Calculated properties

Al2Ga6Te3Se3S2 (Pm)
functional: PBE+D4
remark: doubtful: it includes the strain energy of another functional's geometry
formation energy from the elements: -0.49 eV per atom

Ga<sub>2</sub>ScAlO<sub>6</sub> (R3)
functional: PBEsol
formation energy from the elements: -2.64 eV per atom

Sb2SeTe2 (Pm), sheet, 1 layer
functional: MACE-MPA-0+D3(BJ) (machine-learned potential)
formation energy from the elements: -0.11 eV per atom

NiAs-type AlAs (P63/mmc)
functional: PBE+D3(BJ)
remark: doubtful: it includes the strain energy of another functional's geometry
formation energy from the elements: -0.26 eV per atom
expt.: AlAs (F-43m): formation enthalpy -29 kcal/mol

Pt<sub>3</sub>Au (Pm-3m)
functional: PET-MAD-S 1.6 (machine-learned potential)
formation energy from the elements: 0.05 eV per atom

CuSe (Pmmn)
functional: PET-MAD-S 1.6 (machine-learned potential)
remark: doubtful: it includes the strain energy of another functional's geometry
formation energy from the elements: -0.06 eV per atom
expt.: CuSe (P63/mmc): formation enthalpy -39.6 kJ/mol (at 298 K, by calorimetry)

gallite (CuGaS<sub>2</sub>)
functional: PBE
formation energy from the elements: -0.59 eV per atom

AlGa3P2As2 (Fmm2)
functional: LDA
formation energy from the elements: -0.42 eV per atom

MgScZr<sub>6</sub>Si<sub>8</sub> (C2)
functional: PET-OMAD-S (machine-learned potential)
formation energy from the elements: -0.87 eV per atom

zinc-blende CdSe (F-43m)
functional: PET-OMAD-S (machine-learned potential)
formation energy from the elements: -0.57 eV per atom
expt.: CdSe (P63mc): formation enthalpy -143 kJ/mol (298 K, experimental value quoted from handbooks)

Hf<sub>5</sub>Zr<sub>2</sub>N<sub>7</sub> (Immm)
functional: MACE-MPA-0 (machine-learned potential)
formation energy from the elements: -1.80 eV per atom

HfW<sub>2</sub>CrN<sub>2</sub> (P4mm)
functional: PET-OMat-S (machine-learned potential)
formation energy from the elements: -0.60 eV per atom

Zn4Hg5S3Te6 (P1)
functional: PBEsol
remark: doubtful: it includes the strain energy of another functional's geometry
formation energy from the elements: -0.26 eV per atom

CuSnO2 (P4mm)
functional: SevenNet-l3i5 (machine-learned potential)
remark: doubtful: it includes the strain energy of another functional's geometry
formation energy from the elements: -0.85 eV per atom

Ca<sub>3</sub>CTe (Pm-3m)
functional: optB88-vdW
formation energy from the elements: -0.71 eV per atom

Hg<sub>3</sub>O<sub>2</sub>Cl<sub>2</sub> (P2<sub>1</sub>/c)
functional: MACE-MPA-0 (machine-learned potential)
formation energy from the elements: -0.56 eV per atom

wurtzite CdTe (P6<sub>3</sub>mc)
functional: optB88-vdW
formation energy from the elements: -0.38 eV per atom
expt.: CdTe (zincblende, F-43m): formation enthalpy -22.1 kcal/mol, or -0.479 eV/atom

YScTa2O8 (P2)
functional: r2SCAN
remark: doubtful: it includes the strain energy of another functional's geometry
formation energy from the elements: -3.53 eV per atom

TaMoW<sub>2</sub>CN<sub>3</sub> (P3m1)
functional: revPBE+SOC
remark: doubtful: it includes the strain energy of another functional's geometry
formation energy from the elements: -0.28 eV per atom

NiO<sub>8</sub>ICl (R3), sheet, 1 layer
functional: rVV10
formation energy from the elements: -0.13 eV per atom

CoPtGeSi (P21)
functional: PBE
remark: doubtful: it includes the strain energy of another functional's geometry
formation energy from the elements: -0.22 eV per atom

ordered Na<sub>0.75</sub>Li<sub>0.25</sub>VO<sub>3</sub> (C2)
functional: PBEsol
formation energy from the elements: -2.36 eV per atom

ordered AlP<sub>0.75</sub>As<sub>0.25</sub> (Cm)
functional: PET-MAD-S 1.6 (machine-learned potential)
formation energy from the elements: -0.70 eV per atom

ordered Ti<sub>0.5</sub>Zr<sub>0.5</sub>C (P4/mmm)
functional: r2SCAN+D3(BJ)-ATM
formation energy from the elements: -0.97 eV per atom